Simulation summary

At the DFT-PBE level, Y2InGaO6 in P-6m2 (remark: doubtful: it includes the strain energy of another functional's geometry) shows a formation energy from the elements of -2.64 eV/atom. According to DFT-PBEsol, TiTaC in P3m1 has a mean atomic volume of 13.1 Å^3/atom. At the PET-MAD-S 1.6+D3(BJ) (machine-learned potential) level, Na2CaOF2 in P4/mmm shows a mean atomic volume of 16.1 Å^3/atom. At the DFT-PBE level, Er2CoGa3 in P6_3/mmc shows a mean atomic volume of 19.0 Å^3/atom. In experiments on LaSn3 (Pm-3m), the volume is 27.17 Å³/atom (diffraction). According to PBE+SOC, L12 LaSn3 in Pm-3m has a mean atomic volume of 27.9 Å^3/atom. At the DFT (LDA) level, LiAlTe2 in R-3m shows a stiffness matrix element C44 of 25.52 GPa, a Poisson's ratio νH in the Hill approximation of 0.210, a longitudinal acoustic velocity (polycrystalline average) of 4.024 km/s, a transverse elastic wave velocity in the polycrystal of 2.438 km/s and a θD from elastic constants of 282.3 K. At the DFT-PBE level, Rb4MnBi2 in C222_1 shows a maximum atom-resolved spin moment of 4.170 μB. At the DFT-PBEsol level, YSc2In2N5 in Immm ((100) in-plane biaxial strain of -2%) shows a CBM effective mass of 0.61 m0. At the DFT-r2SCAN level, a 2D sheet of TiSTe (remark: without LO-TO splitting) shows a maximum zone-center phonon frequency (no LO-TO splitting) of 353 cm-1. Measurements on unstrained SrNbO3 (Pnma) find a volume of 13.07 Å³/atom (diffraction). According to MACE-MPA-0 (machine-learned potential), cubic perovskite SrNbO3 in Pm-3m (-1.5% biaxial strain in the (001) plane) has a mean atomic volume of 13.3 Å^3/atom. At the DFT-PBEsol level, SnSiO4 in Cmmm shows a mean atomic volume of 10.0 Å^3/atom. At the DFT-r2SCAN level, Hg5Se4Te in I-4m2 (ε_[001] = -2%, uniaxial) shows a mean transverse strain ε_trans of 0.850 %.